| Compound | Space group | Functional | Least direct gap by evGW0 [eV] | experimental value |
|---|---|---|---|---|
| dolomite-type BaTiB2O6 | - | evGW0 from r2SCAN | 5.58 | - |
| orthorhombic GeSiCl4 | Amm2, #38 | evGW0 from PBE | 4.03 | - |
| rutile SnO2 | P42/mnm | evGW0 from PBE | 3.26 | band gap = 3.6 eV (bulk) |
| monoclinic Sr3Li4Si2N6 | C2/m, #12 | evGW0 from r2SCAN | 4.01 | - |
| triclinic Ga2KI2Br5 | P1, #1 | evGW0 from r2SCAN | 5.76 | - |
| tetragonal In2ZnSe4 | I-4, #82 | evGW0 from r2SCAN | 2.34 | smallest direct gap = 1.82 eV (thiogallate, 300 K, optical) |
| orthorhombic CdLi2Br4 | Pmn2_1, #31 | evGW0 from r2SCAN | 6.28 | - |
| KSbO2 | Pbcm | evGW0 from r2SCAN | 4.98 | - |
| tetragonal GaInZnSe4 | I-4, #82 | evGW0 from r2SCAN | 2.39 | - |
| rock salt LiH | - | evGW0 from PBE | 5.28 | - |
| trigonal LiKSO4 | - | evGW0 from r2SCAN | 9.51 | - |
| rhombohedral YTlSe2 | R-3m, #166 | evGW0 from PBE | 3.16 | - |
| tetragonal La2PbS4 | I-42d, #122 | evGW0 from r2SCAN | 4.03 | - |
| orthorhombic SnHgBaS4 | Ama2, #40 | evGW0 from r2SCAN | 3.51 | band gap = 2.77 eV (powder) |
| monoclinic Li4Ge5O12 | C2/c, #15 | evGW0 from r2SCAN | 6.23 | - |
| tetragonal PbCa3Se4 | I4/mmm, #139 | evGW0 from r2SCAN | 2.46 | - |
| monoclinic OsAsP | P2/m, #10 | evGW0 from r2SCAN | 1.32 | - |
| trigonal Rb2KH6B | P3m1, #156 | evGW0 from PBE | 6.46 | - |